First-principles data

TaPtSe4 (C2/c, monoclinic)
functional: rev-vdW-DF2
remark: doubtful: the cell's symmetry or starting geometry may have kept it from a lower structure
electronic density of states near the Fermi level (within about 0.4 eV): 0.497 states/eV per atom
energy relative to the P-3m1 ordering with 0% unlike pairs: 84.55 meV per atom

FeTlO3 (R-3, rhombohedral), [1-100], [11-20] shear strain component = +1.5%
functional: HSE06
calculated bandgap: 0.0 eV

Rb5RhTeO2 (P4/mmm, tetragonal)
functional: BEEF-vdW
G_Hill: 9.10 GPa
aggregate Young's modulus Y (VRH): 23.32 GPa
elastic stiffness coefficient c11: 31.79 GPa
elastic stiffness coefficient c12: 6.76 GPa
elastic stiffness coefficient c13: 11.18 GPa
elastic stiffness coefficient c33: 40.23 GPa

LiCoFeO3 (C2, monoclinic)
functional: rigid-ion Morse (force field)
remark: doubtful
θ_D^el: 716.5 K

CaMgZr2O6 (Pmn21, orthorhombic)
functional: PBEsol
reciprocal of the direction-averaged inverse hole effective mass: 0.880 m_0

Sr2BO3Br (P321, trigonal)
functional: AM05
CBM effective mass: 0.52 m_0

Gd2CN2O2 (P-3m1, trigonal)
functional: r²SCAN
cell volume per atom: 15 Å3/atom

wilkmanite (trinickel tetraselenide)
functional: MACE-MPA-0 (machine-learned potential)
heat of formation: -0.3 eV per atom

Eu2Ni5Zn5 (Pmmm)
functional: PBE+U
largest single-site spin moment (m_max): 6.720 μB

Sc2Zr2Se3S3 (Pm, monoclinic)
functional: PBEsol
heat of formation: -1.7 eV per atom

perovskite rubidium calcium hydride, under biaxial strain of +0.8% in the (001) plane
functional: evGW@r²SCAN
calculated bandgap: 7.3 eV

CoAl3 (P63/mmc, hexagonal), +2.25% uniaxial deformation along [0001]
functional: PBEsol+DMFT
maximum long-time d-shell magnetic moment in the paramagnetic phase: 0.041 μB
highest instantaneous on-site magnetic moment of the d electrons: 1.316 μB
mass enhancement factor: 1.119

SrCaMgPAs (Cmc21, orthorhombic), under biaxial strain of +1.2% in the (100) plane
functional: PBEsol
remark: doubtful: two programs disagree under PBEsol
reciprocal of the direction-averaged inverse hole effective mass: 1.196 m_0

WTiSSe2Te (P3m1, trigonal)
functional: rev-vdW-DF2
cell volume per atom: 22 Å3/atom

IrPbTe4 (P2/m, monoclinic)
functional: HSE06
calculated bandgap: 0.0 eV

Y2SeO6 (I-42m, tetragonal)
functional: HSE06
heat of formation: -2.4 eV per atom

Ag2FeGeSe4 (Pmn21, orthorhombic)
functional: HISS
remark: not the ground state
calculated bandgap: 1.6 eV

ZrWS3Se (Pm)
functional: HSE06
electronic density of states near the Fermi level (within about 0.2 eV): 0.270 states/eV per atom

BaSrSc4O8 (P-31m), on the lattice of BaSrAl4O8
functional: DD-r²SCANH
calculated minimum direct band gap: 7.191 eV

Cd3Zn2Se5 (I-4m2, tetragonal)
functional: HSE06
calculated minimum direct band gap: 1.799 eV
experiment: Cd0.6Zn0.4Se (alloy, hexagonal wurtzite, P63mc): band gap 2.2 eV (film, 300 K, optical transmission)

MgMnH6 (P312, trigonal)
functional: HSE06
remark: not the ground state
CBM effective mass: 0.48 m_0

In5P4As (R-3m, rhombohedral)
functional: r²SCAN
cell volume per atom: 21 Å3/atom

Zr4TiTaN6 (Amm2, orthorhombic), (100) in-plane biaxial strain of +2%, no out-of-plane cell relaxation
functional: PBEsol
electronic density of states near the Fermi level (within about 0.4 eV): 0.331 states/eV per atom
strain energy per atom: 17.63 meV per atom
average in-plane stress (tensile positive): 12.45 GPa

Mg4HfTiO8 (P-1, triclinic)
functional: r²SCAN
calculated minimum direct band gap: 3.339 eV